{"formula": "UCs2F6", "sg": "No. 164", "xc": "HSE06 hybrid DFT", "maximum absolute local magnetic moment on U (atomic-sphere integration) [μ_B]": 1.66}
{"formula": "Co2Sr3O4Cl2", "sg": "No. 139", "xc": "HSE06 hybrid DFT", "maximum absolute local magnetic moment on Co (atomic-sphere integration) [μ_B]": 2.52}
{"formula": "Sr2Co(BO3)2", "sg": "C2/m", "xc": "HSE06 hybrid DFT", "maximum absolute local magnetic moment on Co (atomic-sphere integration) [μ_B]": 2.65}
{"formula": "UMgRbCl6", "sg": "No. 163", "xc": "HSE06 hybrid DFT", "maximum absolute local magnetic moment on U (atomic-sphere integration) [μ_B]": 2.72}
{"formula": "NaAlCrF6", "sg": "Imma", "xc": "HSE06 hybrid DFT", "maximum absolute local magnetic moment on Cr (atomic-sphere integration) [μ_B]": 3.12}
{"formula": "VBrCl", "sg": "No. 156", "xc": "HSE06 hybrid DFT", "maximum absolute local magnetic moment on V (atomic-sphere integration) [μ_B]": 2.50}
{"formula": "Sn2YBa3O9", "sg": "No. 164", "xc": "HSE06 hybrid DFT", "maximum absolute local magnetic moment on O (atomic-sphere integration) [μ_B]": 0.14}
{"formula": "NiSe4", "sg": "No. 14", "xc": "HSE06 hybrid DFT", "maximum absolute local magnetic moment on Ni (atomic-sphere integration) [μ_B]": 0.97, "maximum absolute local magnetic moment on Se (atomic-sphere integration) [μ_B]": 0.15}
{"formula": "CuPSe3", "sg": "No. 12", "xc": "HSE06 hybrid DFT", "maximum absolute local magnetic moment on Cu (atomic-sphere integration) [μ_B]": 0.38}
{"formula": "Ti2TlF7", "sg": "No. 65", "xc": "HSE06 hybrid DFT", "maximum absolute local magnetic moment on Ti (atomic-sphere integration) [μ_B]": 0.73}
{"formula": "Mn2ZnMgO6", "sg": "No. 146", "xc": "HSE06 hybrid DFT", "maximum absolute local magnetic moment on Mn (atomic-sphere integration) [μ_B]": 2.65}
{"formula": "OsSr2O5", "sg": "No. 62", "xc": "HSE06 hybrid DFT", "maximum absolute local magnetic moment on Os (atomic-sphere integration) [μ_B]": 0.80, "maximum absolute local magnetic moment on O (atomic-sphere integration) [μ_B]": 0.23}
{"formula": "YScS", "sg": "P3m1", "xc": "HSE06 hybrid DFT", "maximum absolute local magnetic moment on Sc (atomic-sphere integration) [μ_B]": 0.28, "maximum absolute local magnetic moment on Y (atomic-sphere integration) [μ_B]": 0.19}
{"formula": "W4GaS8", "sg": "No. 216", "xc": "HSE06 hybrid DFT", "maximum absolute local magnetic moment on W (atomic-sphere integration) [μ_B]": 0.16}
{"formula": "potassium hexafluoroiridate(IV) (K2IrF6)", "sg": "No. 164", "xc": "HSE06 hybrid DFT", "maximum absolute local magnetic moment on Ir (atomic-sphere integration) [μ_B]": 0.55}
{"formula": "CrMnCoO4", "sg": "No. 74", "xc": "HSE06 hybrid DFT", "maximum absolute local magnetic moment on Mn (atomic-sphere integration) [μ_B]": 3.99, "maximum absolute local magnetic moment on Cr (atomic-sphere integration) [μ_B]": 2.45}
{"formula": "TiInTe2", "sg": "No. 164", "xc": "HSE06 hybrid DFT", "maximum absolute local magnetic moment on Ti (atomic-sphere integration) [μ_B]": 0.89}
{"formula": "YbSb2S4", "sg": "Pnma", "xc": "HSE06 hybrid DFT", "maximum absolute local magnetic moment on Yb (atomic-sphere integration) [μ_B]": 0.81}
{"formula": "MoAlCa2O5", "sg": "No. 9", "xc": "HSE06 hybrid DFT", "maximum absolute local magnetic moment on Mo (atomic-sphere integration) [μ_B]": 1.57}
{"formula": "Ni3NbSe4", "sg": "No. 215", "xc": "HSE06 hybrid DFT", "maximum absolute local magnetic moment on Ni (atomic-sphere integration) [μ_B]": 0.95}
{"formula": "CoZnRb6O5", "sg": "No. 8", "xc": "HSE06 hybrid DFT", "maximum absolute local magnetic moment on Co (atomic-sphere integration) [μ_B]": 2.41, "maximum absolute local magnetic moment on O (atomic-sphere integration) [μ_B]": 0.17}
{"formula": "Cr2PbRb3Br9", "sg": "No. 8", "xc": "HSE06 hybrid DFT", "maximum absolute local magnetic moment on Cr (atomic-sphere integration) [μ_B]": 3.59}
{"formula": "Li2MgMn3O8", "sg": "P4332", "xc": "HSE06 hybrid DFT", "maximum absolute local magnetic moment on Mn (atomic-sphere integration) [μ_B]": 2.64, "expt.": "ordered moment = 3 μB (cation-ordered cubic spinel, powder, for Mn, 1.8 K, SQUID magnetisation isotherm up to 7 T)"}
{"formula": "NiNaCs2Br6", "sg": "No. 164", "xc": "HSE06 hybrid DFT", "maximum absolute local magnetic moment on Ni (atomic-sphere integration) [μ_B]": 1.45}